Benchmark for FeC6Sn2N6 (P-3)

### Lattice constant a
| source | value | notes |
|---|---|---|
| r²SCAN+D3(BJ) | 7.184 Å | calculated |
| rev-vdW-DF2 | 7.139 Å | calculated |
| experiment | 7.181 Å | Rietveld refinement of X-ray and neutron powder diffraction |

### Lattice constant c
| source | value | notes |
|---|---|---|
| r²SCAN+D3(BJ) | 5.259 Å | calculated |
| rev-vdW-DF2 | 5.281 Å | calculated |
| experiment | 5.364 Å | Rietveld refinement of X-ray and neutron powder diffraction |